Computed values

orthorhombic Ta3Ru4Cu [Pmmm], +4.5% axial strain in the [001] direction / r2SCAN+SOC / calculated energy gap: 0.00 eV
monoclinic CrAu4 [C2/m], biaxial ε∥ = +3%, (001) plane / HSE06 / calculated energy gap: 0.00 eV
Ba4AsCl5 [Immm] / DD-PBE0 / calculated energy gap: 3.18 eV
tetragonal CaAlSb [I4/mmm] / HSE12s / calculated energy gap: 0.00 eV
tetragonal Cu3AuZn4 [P4/mmm] / HSE06 / calculated energy gap: 0.00 eV
tetragonal TaZnGaGe [I-4m2] / HISS / calculated energy gap: 0.00 eV
rhombohedral In5PSb4 [R3m], (0001) plane strained biaxially by +3%, remaining dimensions unchanged / HSE06 / calculated energy gap: 0.00 eV
triclinic BeZnSi2Sb3P [P1] / HSE06 / calculated energy gap: 1.20 eV
orthorhombic Na2LiTlI4 [Cmmm], biaxial ε∥ = -1%, (010) plane / r2SCAN / calculated energy gap: 3.18 eV
cubic TiNbV4 [F-43m] / SCAN / calculated energy gap: 0.00 eV
trigonal PbZnSeTe [P3m1], with the lattice vectors of CdZnSeTe / PBEsol0+SOC / calculated energy gap: 1.05 eV
Cu3AsS4 [P-43m], -2% uniaxial strain along [110] / HSE06 (remark: doubtful) / calculated energy gap: 0.35 eV [expt.: unstrained Cu3AsS4 (Pmn21): band gap = 1.24 eV]
monoclinic ZnAl2GeN4 [Pm] / LDA / calculated energy gap: 1.69 eV
orthorhombic Fr3CsPt2H4 [Amm2] / HISS / calculated energy gap: 2.26 eV
tetragonal Sc4SiSe3 [I4/mmm] / HSE06 / calculated energy gap: 0.00 eV
Hf5TiS6 [P-62m] / PBEsol+DMFT / calculated energy gap: 0.00 eV
antiperovskite Mg3NSb / HSE06 / calculated energy gap: 1.39 eV [expt.: Mg3NSb (Pm-3m): smallest direct gap = 1.3 eV (film, 295 K, optical absorption onset)]
rhombohedral Na7BiO6 [R3] / HSE06 / calculated energy gap: 2.77 eV
RbK3Cu4O4 [Imm2] / HSE12s / calculated energy gap: 2.72 eV
monoclinic Y6Zn4AlGa [C2/m] / PBEsol / calculated energy gap: 0.00 eV
ScGaAl2N4 [P3m1], -1.5% uniaxial strain along [0001] / r2SCAN / calculated energy gap: 3.37 eV
ullmannite-type IrBiS / r2SCAN / calculated energy gap: 0.93 eV
rhombohedral Rb2LuGaCl6 [R-3] / r2SCAN / calculated energy gap: 4.06 eV
Co2Sn3 [P-3m1] / HSE06 / calculated energy gap: 0.00 eV